{"formula": "Y4Mn3Re3Ni2Si8", "sg": "I-42m", "xc": "vdW-DF2", "calculated band gap [eV]": 0.00}
{"formula": "Ti3W2Zn", "case": "(110) film, about 9 Å thick", "xc": "HSE06", "calculated band gap [eV]": 0.00}
{"formula": "tetragonal Ta8Ag(110)", "sg": "No. 139", "case": "13.6 Å thick film", "xc": "MS-PBEl", "calculated band gap [eV]": 0.00}
{"formula": "hexagonal Mg3La3Au2In", "sg": "No. 189", "xc": "HSE06", "calculated band gap [eV]": 0.00}
{"formula": "orthorhombic Y3Ni2Si2", "sg": "No. 71", "xc": "HSE06", "calculated band gap [eV]": 0.00}
{"formula": "W4Mo", "sg": "I4/m", "case": "(100) surface, 10.6 Å film", "xc": "MS-B86bl", "calculated band gap [eV]": 0.00}
{"formula": "hexagonal MnCu4In(10-10)", "sg": "No. 186", "case": "8.4 Å thick film", "xc": "HSE12", "calculated band gap [eV]": 0.00}
{"formula": "orthorhombic Ba2Ag(010)", "sg": "No. 62", "case": "4.8 Å thick film", "xc": "PBEsol", "calculated band gap [eV]": 0.00}
{"formula": "monoclinic ordered CdSiAs1.5P0.5", "sg": "No. 5", "xc": "evGW@r²SCAN", "calculated band gap [eV]": 1.73}
{"formula": "monoclinic La3Al4GaSnO14", "sg": "No. 5", "xc": "GW (G0W0@r²SCAN)", "calculated band gap [eV]": 6.23}
{"formula": "tetragonal ErAu4", "sg": "No. 87", "xc": "HSE03", "calculated band gap [eV]": 0.00}
{"formula": "hexagonal La2LuScO6(11-20)", "sg": "No. 187", "case": "7.5 Å thick film", "xc": "r2SCAN", "calculated band gap [eV]": 3.31}
{"formula": "tetragonal Sc2Ti2Sn2N(001)", "sg": "No. 139", "case": "7.4 Å thick film", "xc": "HSE06", "calculated band gap [eV]": 0.00}
{"formula": "orthorhombic Nb3MoCN2(100)", "sg": "No. 71", "case": "10.9 Å thick film", "xc": "HISS", "calculated band gap [eV]": 0.00}
{"formula": "tetragonal Ca4Mg3", "sg": "No. 139", "xc": "GAM", "calculated band gap [eV]": 0.00}
{"formula": "orthorhombic Ti5WGe2Si2", "sg": "No. 65", "xc": "HISS", "calculated band gap [eV]": 0.00}
{"formula": "triclinic potassium tribromide (KBr3)", "sg": "No. 2", "case": "(001) surface, 7.0 Å thick film", "xc": "N12-SX", "calculated band gap [eV]": 3.33}
{"formula": "Sc2O", "sg": "P-3m1", "case": "(11-20) surface, 4.8 Å film", "xc": "r2SCAN", "calculated band gap [eV]": 0.00}
{"formula": "tetragonal Ti4MoIr5(101)", "sg": "No. 123", "case": "8.5 Å thick film", "xc": "HISS", "calculated band gap [eV]": 0.00}
{"formula": "WTi2O6", "case": "film, in (10-10) orientation,, ≈13-Å-thick layer with the outermost Ti substituted by Mo, indices in the ordered crystal's lattice basis", "xc": "MS0", "calculated band gap [eV]": 0.00}
{"formula": "orthorhombic HMgOF", "sg": "No. 31", "xc": "HSE06", "calculated band gap [eV]": 7.05}
{"formula": "PbAt2", "sg": "P63mc", "case": "sheet, 1 layer", "xc": "HSE06", "calculated band gap [eV]": 2.66}
{"formula": "NaCl-type neptunium monoselenide(110)", "case": "6.0 Å thick film", "xc": "HSE06", "calculated band gap [eV]": 0.00}
{"formula": "Au4GaSnSb2", "sg": "I4/mmm", "case": "(100) surface, 11.2 Å film", "xc": "HSE06", "calculated band gap [eV]": 0.00}
{"formula": "trigonal LaCoPoO6(11-20)", "sg": "No. 149", "case": "5.2 Å thick film", "xc": "HISS", "calculated band gap [eV]": 2.37}
{"formula": "tetragonal Hf3Ru2Pd(101)", "sg": "No. 123", "case": "12.1 Å thick film", "xc": "HSE06", "calculated band gap [eV]": 0.00}
{"formula": "orthorhombic Al3Ga3As2Sb4", "sg": "No. 21", "xc": "MVS", "calculated band gap [eV]": 0.00}
{"formula": "NaLiInGaS4", "sg": "I-4", "xc": "HSE06", "calculated band gap [eV]": 3.64}
{"formula": "monoclinic Ga4AlBN4Bi2", "sg": "No. 8", "xc": "HSE06", "calculated band gap [eV]": 0.00}
{"formula": "CaPdIn2", "case": "film, in (001) orientation,, t ≈ 8 Å, outermost In atoms replaced with Al", "xc": "HSE06", "calculated band gap [eV]": 0.00}
{"formula": "orthorhombic ordered Cd0.5Hg0.5S(010)", "sg": "No. 26", "case": "7.2 Å thick film", "xc": "r²SCAN+rVV10", "calculated band gap [eV]": 1.33}
{"formula": "Ba2In2O5", "sg": "C2/m", "xc": "SCAN", "calculated band gap [eV]": 2.22, "experiment": "Ba2In2O5 (Ima2): optical gap = 2.94 eV (at an unstated temperature, by diffuse reflectance spectroscopy, on a polycrystal)"}